Calculated properties

formula, symmetry, case, experiment, theory, remark, result
AgAu, "P-3m1, No. 164", -, -, DFT-HSE06, -, theoretical band gap 0.00 eV
Hg₃SeSnTe₃, "P4/mmm, No. 123", -, -, DFT-r2SCAN, -, D(E) averaged from about 0.2 eV below to about 0.2 eV above EF 0.386 states/eV per atom
AlPt₂Y, "R-3m, No. 166", -, -, DFT-PBEsol, -, lowest zone-centre optic mode frequency (negative when imaginary) 111.1 cm-1; phonon-limited in-plane resistivity ρab at 300 K 10.68 μΩ cm; 300 K lattice-scattering resistivity along c 24.74 μΩ cm; EPC constant λ 0.388; electron mean free path at 300 K 8.579 nm
AgFe₂IO₆, "R3, No. 146", -, -, DFT-r2SCAN, -, E_form -0.92 eV per atom
GaRhZn₂, "P4/mmm, No. 123", same cell size and shape as RhCu₂Ga, -, DFT-HSE06, -, theoretical band gap 0.00 eV
HgSeSnTe, "Pmc2₁, No. 26", -, -, rVV10, -, E_form -0.18 eV per atom
orthorhombic perovskite MgTiO3, Pnma, -, MgTiO3 (R-3): volume = 10.25 Å³/atom (diffraction), PET-MAD-S 1.6 (machine-learned potential), -, cell volume per atom 9.8 Å3/atom
BaSn₂Te₄Tl₂, "C2/m, No. 12", "under uniaxial strain of +3% in the [010] direction, other dimensions fixed", -, DFT-r2SCAN, without LO-TO splitting, highest Γ-point phonon frequency 148 cm-1
GaOsZr, "P-62m, No. 189", -, -, DFT-HSE06, -, E_form -0.67 eV per atom
LiH (lithium hydride), "R3m, No. 160", -, LiH (Fm-3m): volume = 8.45 Å³/atom (diffraction), DFT (LDA), -, cell volume per atom 7.8 Å3/atom
CuLaO₃, "R-3c, No. 167", -, -, PET-OMAD-S (machine-learned potential), without LO-TO splitting, highest Γ-point phonon frequency 531 cm-1
YFeSi, P4/nmm, -, -, DFT-PBEsol, -, cell volume per atom 17.1 Å3/atom